DFT results

With PBEsol, we obtain for Ba₂CoSbO₆ in Fm3̄m, #225 (remark: not the ground state; without LO-TO splitting) a highest Γ-point phonon frequency of 658 cm⁻¹.
With N12, we obtain for ZnGeN₂ in P6₃/mmc, #194 (remark: doubtful: the cell isn't fully relaxed; without LO-TO splitting) a highest Γ-point phonon frequency of 950 cm⁻¹. In experiments on ZnGeN2 (Pna21), the highest zone-centre phonon is 785.9 cm⁻¹ (single crystal, polarized micro-Raman).
With revPBE0, we obtain for Mo₂SSeTe₂ in R3m, #160 ((0001) in-plane biaxial strain of +2.4%, no out-of-plane cell relaxation) a computed direct band gap of 1.883 eV.
With r2SCAN, we obtain for V₆RhNi in Pm3̄, #200 a theoretical density of 7.503 g/cm³, a mean nearest-neighbour distance of 2.392 Å, an a-axis length of 4.694 Å and a ⟨dNN⟩ (Rh site, 12-fold coordination) of 2.631 Å.
With mBJ, we obtain for GaAlN₂ in P4̄m2, #115 (+0.8% equibiaxial strain in (001)) a computed direct band gap of 3.805 eV.
Calculations on Au₃SF₂ in Immm, #71 (ε = +2.4% along [100], all other strain components zero) with rVV10 yield a density of electronic states g(E) within roughly 0.2 eV on either side of the Fermi level of 0.282 states/eV per atom, an elastic strain energy of 3.112 meV atom⁻¹ and a uniaxial normal stress (compression negative) of 2.382 GPa.
With HSE06, we obtain for NiIn₂ in I4/mcm, #140 a cell volume per atom of 19 Å^3/atom.
With r2SCAN, we obtain for Cs₂TiF₄Cl₂ in C2/m, #12 (1 GPa) a cell volume per atom of 22 Å^3/atom.
With LDA, we obtain for Ca₂Nb₂O₇ in C2/m, #12 (remark: doubtful: it includes the strain energy of another functional's geometry) a heat of formation of -3.2 eV atom⁻¹. As measured, Ca2Nb2O7 (P21) has a formation enthalpy of -3346 kJ/mol (298.15 K).
With BLYP, we obtain for CdSc₃O in Pm3̄m, #221 a density of electronic states g(E) within roughly 0.2 eV on either side of the Fermi level of 0.503 states/eV per atom, an isotropic shear modulus μ (Hill approximation) of 62.38 GPa, a polycrystalline Young's modulus (Hill) of 152.3 GPa, an elastic modulus C11 of 167.6 GPa, an elastic modulus C12 of 52.45 GPa and an elastic modulus C44 of 65.82 GPa.
Calculations on SnSi₅ in P3m1, #156 with PBEsol yield an isotropic shear modulus μ (Hill approximation) of 45.86 GPa, a polycrystalline Young's modulus (Hill) of 115.3 GPa, an elastic modulus C11 of 140.9 GPa, an elastic modulus C12 of 51.70 GPa, an elastic modulus C13 of 39.97 GPa and an elastic modulus C33 of 166.0 GPa.
Calculations on K₂YO₆I in Fm3̄m, #225 ((001) in-plane biaxial strain of +3%, no out-of-plane cell relaxation) with r2SCAN+rVV10 yield an elastic strain energy of 22.03 meV atom⁻¹ and an average in-plane normal stress (+ tensile, − compressive) of 8.416 GPa.